Simulation summary

Task: estimate the DFT (PBE) result for an isolated sheet of SnSSe (uniaxially strained in-plane by +2.25%, normal to a shortest lattice vector).
Answer: harmonic average of the effective mass of holes over crystal directions 0.380 m₀, strain energy per atom 3.687 meV per atom and σ2D (uniaxial, tensile positive) 1.274 N/m

Q: What does DFT (PBE) give for PbCd5Se6 (space group P3m1) ((0001) in-plane biaxial strain of +1.2%)?
A: The strain energy per atom is 1.568 meV per atom and the mean in-plane normal stress in the tension-positive convention is 0.767 GPa.

Q: What does HSE06@PBE give for BaSnHfZrO6 (space group R3m)?
A: The calculated band gap is 4.41 eV.

Task: estimate the DFT (PBEsol) result for Mo6NiS8 (space group R-3) (at 4 GPa).
Answer: relative change in volume ΔV/V0 -3.994 %

Task: estimate the MACE-MPA-0 (machine-learned potential) result for ScTi2FeO6 (space group R3).
Answer: bulk elastic modulus 162 GPa

Q: What does DFT (r2SCAN) give for Mg2HfGeO6 (space group R3)?
A: The ΔEf is -2.92 eV/atom.

Q: What does SevenNet-l3i5 (machine-learned potential) give for Nb3ZrO8 (space group Cmmm) ((010) in-plane biaxial strain of +1.2%)?
A: The atomic volume is 11.0 Å^3/atom.

Task: estimate the SevenNet-l3i5 (machine-learned potential) result for GeSiO4 (space group Cmmm) (ε_biax = +1.6% in the (001) plane, all other strains zero).
Answer: strain energy per atom 6.680 meV per atom and mean in-plane normal stress in the tension-positive convention 7.252 GPa

Task: estimate the GW (G0W0@PBE) result for GaAl3N4 (space group P3m1) (uniaxially strained by +0.8% along [0001]).
Answer: calculated minimum vertical band gap 4.930 eV
Measurements on Al0.75Ga0.25N (alloy, wurtzite, P63mc) find a band gap of 5.25 eV (film, 300 K, deep-UV photoluminescence).

Task: estimate the vdW-DF-cx result for C40 VSi2.
Answer: ΔEf -0.53 eV/atom
In the lab, VSi2 (P6422) shows a formation enthalpy of -125.52 kJ/mol, or -0.43364 eV/atom (298 K).

Q: What does r²SCAN+rVV10 give for Bi2Sc4SeTe8 (space group Cm)?
A: The harmonic average of the effective mass of holes over crystal directions is 0.458 m₀.

Task: estimate the DFT-LDA result for KBiTi2O6 (space group Amm2).
Answer: harmonic average of the effective mass of holes over crystal directions 1.571 m₀

Task: estimate the PET-MAD-S 1.6 (machine-learned potential) result for In2Al5BN8 (space group P3m1) (at 1.5 GPa).
Answer: atomic volume 11.0 Å^3/atom

Q: What does DFT (r2SCAN) give for ZrMoN2 (space group P-6m2) (at 7.5 GPa)?
A: The calculated band gap is 0.00 eV.

Q: What does DFT (r2SCAN) give for hcp Ru (space group P63/mmc) (-1.2% biaxial strain in the (11-20) plane)?
A: The average DOS within approximately ±0.2 eV of the Fermi level is 0.764 states/eV per atom, the average band velocity magnitude at EF is 6.817 10⁵ m/s, the strain energy per atom is 9.293 meV per atom and the mean in-plane normal stress in the tension-positive convention is -9.028 GPa.

Q: What does MACE-MPA-0 (machine-learned potential) give for cubic BaTiO3 (relaxed from Pm-3m)?
A: The arithmetic mean of the Voigt and Reuss shear moduli is 104.8 GPa, the VRH Young's modulus is 261.5 GPa, the elastic stiffness constant C11 is 285.3 GPa, the elastic stiffness constant C12 is 115.9 GPa, the elastic stiffness constant C44 is 120.9 GPa and the Poisson's ratio (Voigt–Reuss–Hill average) is 0.247.
When it is measured, the Young's modulus is 120 GPa (cubic, ceramic, above Tc), the C11 is 214 GPa (cubic), the C12 is 140 GPa (cubic) and the C44 is 108 GPa (cubic, single crystal, paraelectric phase). When BaTiO3 (P4mm) is measured, the Poisson's ratio is 0.325 (298 K). When BaTiO3 (tetragonal, P4mm) is measured, the shear modulus is 67 GPa (293 K, polycrystal average from single-crystal data).

Q: What does DFT (PBE) give for MgSnO2 (space group R-3m) (remark: doubtful: the gap is so narrow that the bands may be crossed or inverted)?
A: The calculated band gap is 0.11 eV.

Q: What does rigid-ion Morse (force field) give for ilmenite-type ZnSnO3 (at 4.5 GPa)?
A: The atomic volume is 10.9 Å^3/atom.

Q: What does SevenNet-l3i5 (machine-learned potential) give for Ti4PtSi3 (space group Pm) (+1.5% uniaxial strain along [001])?
A: The strain energy per atom is 0.857 meV per atom and the σ (uniaxial, tension positive) is 1.170 GPa.

Q: What does r²SCAN+D3(BJ) give for SiIn (space group I-4m2) (remark: doubtful: it includes the strain energy of another functional's geometry)?
A: The ΔEf is 0.44 eV/atom.

Task: estimate the rigid-ion Morse (force field) result for Sr2TiSnO6 (space group P4/mmm).
Answer: lowest zone-center optical phonon frequency (negative if imaginary) 27.77 cm^-1

Task: estimate the MACE-MPA-0 (machine-learned potential) result for AlInO3 (space group R3c).
Answer: arithmetic mean of the Voigt and Reuss shear moduli 91.26 GPa, VRH Young's modulus 231.6 GPa, elastic stiffness constant C11 344.4 GPa, elastic stiffness constant C12 148.3 GPa, elastic stiffness constant C13 84.71 GPa and elastic stiffness constant C33 231.5 GPa

Task: estimate the SevenNet-l3i5 (machine-learned potential) result for cubic PbHfO3 (at 16 GPa).
Answer: atomic volume 13.2 Å^3/atom
Measurements on PbHfO3 (Pbam) at ambient pressure find a volume of 13.97 Å³/atom (diffraction).

Task: estimate the DFT-LDA result for Ba2ZnMoO6 (space group Fm-3m) (remark: doubtful: it includes the strain energy of another functional's geometry).
Answer: ΔEf -2.85 eV/atom

Q: What does SevenNet-0 (machine-learned potential) give for Y2CoGa8 (space group P4/mmm)?
A: The atomic volume is 18.3 Å^3/atom.

Task: estimate the DFT-LDA result for Pb4Sn3Te7 (space group C2/m) (remark: doubtful: it includes the strain energy of another functional's geometry).
Answer: ΔEf -0.28 eV/atom

Q: What does DFT (PBEsol) give for Pb3Ge2Te5 (space group R-3m) ((10-10) in-plane biaxial strain of +1%)?
A: The unit-cell edge length a is 4.367 Å, the lattice constant c is 54.99 Å, the ρ_calc is 7.639 g/cm^3, the average nearest-neighbor distance is 3.076 Å, the d_min(Pb–first shell) is 3.203 Å and the first-shell Pb bond distance (max.) is 3.226 Å.

Q: What does PBEsol+D3(BJ) give for C (space group Fd-3m) (+3% biaxial strain in the (110) plane) (remark: without LO-TO splitting)?
A: The highest phonon wavenumber at q = 0 (without LO–TO splitting) is 1294 cm^-1.
Experiment gives unstrained C (diamond, Fd-3m) a highest zone-centre phonon of 1332 cm⁻¹ (single crystal, T2g, Raman).

Task: estimate the DFT (r2SCAN) result for YCoGe2O7 (space group Cmme).
Answer: highest spin magnetic moment among all atomic sites 1.890 μB

Task: estimate the DFT-LDA result for TiBNP (space group P-6m2).
Answer: average DOS within approximately ±0.2 eV of the Fermi level 0.249 states/eV per atom and average band velocity magnitude at EF 5.779 10⁵ m/s

Q: What does PET-MAD-S 1.6+D3(BJ) (machine-learned potential) give for AlBNP (space group P-6m2) (remark: without LO-TO splitting)?
A: The highest phonon wavenumber at q = 0 (without LO–TO splitting) is 1045 cm^-1.

Task: estimate the revTPSS result for Bi2SbTe3 (space group P-3m1).
Answer: average DOS within approximately ±0.2 eV of the Fermi level 0.616 states/eV per atom